Computed values

Q: What does r2SCAN give for ordered Al0.5In0.5N (P-4m2) (remark: without LO-TO splitting)?
A: The highest-frequency Γ mode without LO–TO splitting is 648 cm^-1.

Q: What does SevenNet-l3i5 (machine-learned potential) give for Nb1 Ni2 Rh1 (P4/mmm) (remark: without LO-TO splitting)?
A: The highest-frequency Γ mode without LO–TO splitting is 228 cm^-1.

Task: estimate the r2SCAN result for tetragonal YC2 (I4/mmm) (remark: without LO-TO splitting).
Answer: highest-frequency Γ mode without LO–TO splitting 1679 cm^-1

Q: What does HSE06 give for Bi2 K1 Mg4 Sb1 (P4/mmm) (+2.4% uniaxial deformation along [001]) (remark: without LO-TO splitting)?
A: The highest-frequency Γ mode without LO–TO splitting is 267 cm^-1.

Q: What does r2SCAN+rVV10 give for Mo1 Si2 Ti1 (Pmm2) (remark: without LO-TO splitting)?
A: The highest-frequency Γ mode without LO–TO splitting is 441 cm^-1.

Q: What does PBEsol give for In2Ge2ScGaTe6 (C2) (remark: without LO-TO splitting)?
A: The highest-frequency Γ mode without LO–TO splitting is 195 cm^-1.

Q: What does PBEsol give for ordered Ba0.5Ca0.5F (R-3m) (remark: without LO-TO splitting)?
A: The highest-frequency Γ mode without LO–TO splitting is 313 cm^-1.

Q: What does MACE-MPA-0+D3(BJ) (machine-learned potential) give for NaLiO (F-43m) (remark: without LO-TO splitting)?
A: The highest-frequency Γ mode without LO–TO splitting is 375 cm^-1.

Task: estimate the GFN1-xTB (tight binding) result for C1 Si5 (P-6m2) (-3% uniaxial deformation along [1-100]) (remark: without LO-TO splitting).
Answer: highest-frequency Γ mode without LO–TO splitting 650 cm^-1

Q: What does r2SCAN give for Ag1 Sb1 Sn1 (F-43m) (remark: without LO-TO splitting)?
A: The highest-frequency Γ mode without LO–TO splitting is 104 cm^-1.

Task: estimate the PET-OMat-S (machine-learned potential) result for HP3-SiS2 (+1.6% isotropic strain within the (001) plane) (remark: without LO-TO splitting).
Answer: highest-frequency Γ mode without LO–TO splitting 526 cm^-1
Experimentally, unstrained SiS2 (bulk chain structure of edge-sharing tetrahedra, Ibam) has a highest zone-centre phonon of 630 cm⁻¹ (Raman).

Q: What does HSE06 give for Ba2 La1 O6 Ru1 (P-1) (remark: not the ground state; without LO-TO splitting)?
A: The highest-frequency Γ mode without LO–TO splitting is 759 cm^-1.

Task: estimate the HSE12 result for Cu1 In1 Zr6 (Pm-3) (remark: without LO-TO splitting).
Answer: highest-frequency Γ mode without LO–TO splitting 258 cm^-1

Task: estimate the PET-MAD-S 1.6 (machine-learned potential) result for HgZn5Se6 (C222) (remark: without LO-TO splitting).
Answer: highest-frequency Γ mode without LO–TO splitting 224 cm^-1

Q: What does PET-OMAD-S+D3(BJ) (machine-learned potential) give for Br4 I2 Rb2 Te1 (C2/m) (remark: without LO-TO splitting)?
A: The highest-frequency Γ mode without LO–TO splitting is 199 cm^-1.

Q: What does r2SCAN give for Fr2CsK3Cl6 (C2/m) (on the lattice of Fr2CsK3Br6) (remark: without LO-TO splitting)?
A: The highest-frequency Γ mode without LO–TO splitting is 121 cm^-1.

Q: What does PBEsol give for ordered Na0.25Li0.5K0.25I (I-42m) (remark: without LO-TO splitting)?
A: The highest-frequency Γ mode without LO–TO splitting is 274 cm^-1.

Task: estimate the PET-OMAD-S (machine-learned potential) result for N3 Sc2 Y1 (P2_1/m) (remark: without LO-TO splitting).
Answer: highest-frequency Γ mode without LO–TO splitting 632 cm^-1

Task: estimate the MACE-MPA-0 (machine-learned potential) result for ordered In0.5Ga0.5Sb (C222) (remark: without LO-TO splitting).
Answer: highest-frequency Γ mode without LO–TO splitting 122 cm^-1

Task: estimate the HSE06 result for Au1 O3 Ta1 (R-3c) (remark: without LO-TO splitting).
Answer: highest-frequency Γ mode without LO–TO splitting 902 cm^-1

Task: estimate the PBEsol result for Au1 Cu1 Pd4 Sn2 (Amm2) (remark: without LO-TO splitting).
Answer: highest-frequency Γ mode without LO–TO splitting 195 cm^-1

Q: What does PBEsol give for Cl1 O2 Rb1 (Cmcm) (remark: without LO-TO splitting)?
A: The highest-frequency Γ mode without LO–TO splitting is 803 cm^-1.

Q: What does PBEsol give for N3 Sc1 Zr2 (P-3m1) (with the lattice vectors of YZr2N3) (remark: without LO-TO splitting)?
A: The highest-frequency Γ mode without LO–TO splitting is 475 cm^-1.

Q: What does HSE06 give for LaCu2Zn2 (I4/mmm) (+1% biaxial strain in the (110) plane) (remark: without LO-TO splitting)?
A: The highest-frequency Γ mode without LO–TO splitting is 172 cm^-1.

Task: estimate the MACE-MPA-0 (machine-learned potential) result for In2Ga3P2As3 (Imm2) (remark: without LO-TO splitting).
Answer: highest-frequency Γ mode without LO–TO splitting 332 cm^-1

Task: estimate the r2SCAN result for Cd3 Mg3 S4 Te2 (P3m1) (remark: without LO-TO splitting).
Answer: highest-frequency Γ mode without LO–TO splitting 394 cm^-1

Q: What does PET-OMAD-S (machine-learned potential) give for Cd1 P2 (Pna2_1) (remark: without LO-TO splitting)?
A: The highest-frequency Γ mode without LO–TO splitting is 458 cm^-1.
In experiments on Cd1 P2 (P43212), the highest zone-centre phonon is 465.7 cm⁻¹ (single crystal, infrared reflectance).

Task: estimate the r2SCAN result for Cs2SiS3 (C2/m) (-1.5% uniaxial strain along [010]) (remark: without LO-TO splitting).
Answer: highest-frequency Γ mode without LO–TO splitting 583 cm^-1

Q: What does PBEsol give for Nb5 V2 (R-3m) (remark: without LO-TO splitting)?
A: The highest-frequency Γ mode without LO–TO splitting is 225 cm^-1.

Q: What does LDA give for F5 K1 Ti1 (Immm) (remark: without LO-TO splitting)?
A: The highest-frequency Γ mode without LO–TO splitting is 681 cm^-1.

Task: estimate the PET-OMat-S (machine-learned potential) result for Nb1 Sc1 Si4 Zr4 (P4/m) (remark: without LO-TO splitting).
Answer: highest-frequency Γ mode without LO–TO splitting 410 cm^-1

Task: estimate the LDA result for antiperovskite Ca3SnO (Pm-3m) (+0.75% biaxial strain in the (110) plane) (remark: without LO-TO splitting).
Answer: highest-frequency Γ mode without LO–TO splitting 322 cm^-1